Measurements on Ge2N2O (Cmc21) find a = 9.312, b = 5.755, c = 5.105 Å (time-of-flight neutron diffraction, on the paper's own axes). DFT-PBEsol gives Ge₂N₂O (No. 36) a ρ_calc of 4.535 g/cm³, a mean nearest-neighbor separation of 1.792 Å, an a-axis lattice constant of 9.344 Å, a cell length b of 5.785 Å, a c-axis lattice parameter of 5.128 Å and a mean Ge–neighbor distance (4 nearest neighbors) of 1.818 Å.
DFT-PBEsol gives a neutral aluminum-on-indium antisite defect in InAl₃N₄ (No. 221) (vs. pure elements, 32 atoms/cell) a defect formation enthalpy ΔH_f of -4.92 eV.